| Crystal | Symmetry | Method | Volume per atom [Å³ per atom] | observed |
|---|---|---|---|---|
| Zn4Ta2O9 | #2 | r²SCAN | 11.6 | - |
| MgGa | Pmma | r²SCAN | 18.6 | MgGa (I41/a): volume = 19.16 Å³/atom (diffraction) |
| Sc4CuAu3 | #166 | r²SCAN | 18.9 | - |
| B2SeS2 | #109 | r²SCAN | 15.9 | - |
| MoOI2 | #12 | r²SCAN+U+rVV10 | 27.0 | - |
| RbTi2(PO4)3 | #167 | r²SCAN | 13.2 | volume = 12.97 Å³/atom (295 K, diffraction) |
| KCu2PdBr8 | #2 | r²SCAN+rVV10 | 29.1 | - |
| InAl5 | #12 | r²SCAN | 17.7 | - |
| La(CO3)F | #189 | r²SCAN | 12.5 | - |
| Fr3MnF6 | #139 | r²SCAN+U | 22.4 | - |
| LiNd4Ge4 | #62 | r²SCAN | 25.1 | - |
| Eu2H2ICl | #99 | r²SCAN | 22.1 | - |
| LaMn6Ge6 | #38 | r²SCAN | 16.6 | - |
| Pd2PtGa | #123 | r²SCAN | 14.7 | - |
| CuAgAuZn2 | #63 | r²SCAN | 14.8 | - |
| Rb6Au2Br3Cl | #12 | r²SCAN+rVV10 | 39.3 | - |
| MnFe2Pd9 | P4/mmm | r²SCAN | 14.5 | - |
| Ba3ZnGe3 | C2/m | r²SCAN | 29.8 | - |
| CeNp3O8 | Cmmm | r²SCAN | 13.3 | - |
| Na2CeAg2S4 | #12 | r²SCAN | 22.4 | - |
| Rb2NaI3 | #71 | r²SCAN+rVV10 | 43.3 | - |
| YAtBr2 | #12 | r²SCAN+rVV10 | 38.4 | - |
| FeAs3O9 | #9 | r²SCAN+U | 13.8 | - |
| M-SmTaO4 | - | r²SCAN | 12.9 | - |
| Ba3Pt2Sb3 | #63 | r²SCAN+rVV10 | 30.0 | - |
| C14H12N2O2 | #14 | r²SCAN+rVV10 | 9.1 | - |
| Cs3AcU2S9 | #164 | r²SCAN+rVV10 | 30.5 | - |
| Ag6TeSe2 | #15 | r²SCAN | 22.0 | - |
| MnCuZn4 | #123 | r²SCAN | 13.6 | - |
| Tl2PtNp3O12 | R-3m | r²SCAN | 17.4 | - |
| KLiCeBr6 | P-31c | r²SCAN+rVV10 | 33.7 | - |
| Au6ZnAl2 | #69 | r²SCAN | 16.4 | - |